Computed values

calcite LuBO3 in R-3c by PBEsol => elastic stiffness constant C33 171.7 GPa, elastic stiffness constant C44 69.28 GPa, Poisson's ratio ν_H in the Hill approximation 0.314, longitudinal sound velocity v_l (polycrystalline) 5.938 km s⁻¹, transverse sound velocity v_t of the polycrystalline aggregate 3.093 km s⁻¹, Debye temperature Θ_D from the average sound velocity 460.0 K
wurtzite AlN in P63mc by PBEsol => electron effective mass m* 0.30 m_0
ordered Si0.5Sn0.5 in P-6m2 by HSE06 => computed energy gap 0.71 eV
B3 BeTe by LDA => bulk modulus B_0 65 GPa [experiment: bulk modulus 66.8 GPa (zinc blende (B3), powder, 300 K)]